First-principles data

Experimentally, BaSnO3 (Pm-3m) has a volume of 13.87 Å³/atom (diffraction). When cubic barium tin oxide is calculated with r2SCAN meta-GGA, the volume is 14.1 Å³/atom.
We ran r2SCAN+D3(BJ) on a 2D slab of TaNbCSe2 (parallel-stacked bilayer, Se on top of Se) (remark: doubtful) and found that its density of states within about 0.2 eV of the Fermi level is 0.227 states/eV per atom.